First-principles data

r2SCAN+rVV10 run on monoclinic NbOBr2 (space group No. 5) finished: density = 4.89 g/cc, cohesive energy = 4.92 eV per atom
r2SCAN run on AgInSiS4 (space group I-4) finished: magnetic moment per atom = 0.00 μB/atom
r2SCAN run on alpha-CaAlF5 finished: E_form = -4.03 eV per atom
phonons alone in r2SCAN, at 300 K run on half-Heusler MgCuSb (space group No. 216) finished: electron λ_mfp (300 K, r2SCAN) = 27.4 nm
r2SCAN run on monoclinic Zn2Te3O8 (space group No. 15) finished: electronic part of the relative permittivity at the r²SCAN level = 4.16
r2SCAN+rVV10 run on monoclinic RbSCN (space group No. 8) finished: magnetic moment per atom = 0.00 μB/atom
r2SCAN run on tetragonal Na5CuPoO2 (space group No. 123) (remark: without LO-TO splitting) finished: highest Γ-point phonon frequency = 645 cm-1
r2SCAN run on trigonal Cd(OH)2 (space group No. 164) finished: V/N = 10.0 Å³ per atom; vs experiment: Cd(OH)2 (Cm): volume 9.85 Å³/atom (diffraction)
r2SCAN run on cubic Sc4NiPt3 (space group No. 229) finished: width of the hyperbolic energy window = 0.00 eV, chroma C* = 31, perceptual lightness L* = 74, a* value = -2, colour coordinate b* = 31, minimum plasma energy over polarizations = 6.67 eV
an independent-particle absorption spectrum (r2SCAN+rVV10, shifted to HSE06's gap) run on tetragonal LiScO2 (space group No. 141), gap: HSE06, wavelength: 589, thickness: 500 finished: theoretical blueshift of the optical absorption onset from the electronic band gap = 0.63 eV, refractive index n (λ = 589 nm) = 1.94, birefringence Δn at 589 nm = 0.009
rev-vdW-DF2 run on hexagonal PI3 (space group No. 185) finished: V/N = 38.3 Å³ per atom
anisotropic Eliashberg theory in PBEsol run on tetragonal NbGeSb (space group No. 129) finished: Tc obtained by solving the anisotropic Eliashberg equations = 0.0 K
r2SCAN run on orthorhombic ZnGa2SiN4 (space group No. 31) finished: m*_DOS,e = 0.26 m_e, minimum directional electron effective mass = 0.25 m_e, maximum directional electron effective mass = 0.28 m_e, energy separation to the next conduction band at the CBM = 2.36 eV, density of states effective mass of holes mdh = 1.64 m_e, effective hole mass mh* along the direction of smallest mass = 1.18 m_e
HSE06 run on zavaritskite (BiOF) finished: theoretical Eg = 4.55 eV; vs experiment: band gap 3.4 eV
r2SCAN run on Sr3AsP (space group R-3), gap: own, wavelength: 589, thickness: 500 finished: theoretical blueshift of the optical absorption onset from the electronic band gap = 0.19 eV, theoretical Kane energy parameter of the lowest vertical band-to-band transition = 2.25 eV, variation of the optical absorption onset with polarisation = 0.20 eV, absorption coefficient at 589 nm = 32.89 per μm, photovoltaic efficiency limit for an absorber thickness of 500 nm = 25.7 %
optB86b-vdW run on trigonal Ge2Sb2Se5 (space group No. 164) finished: density = 5.64 g/cc, D(EF) = 0.012 per eV per atom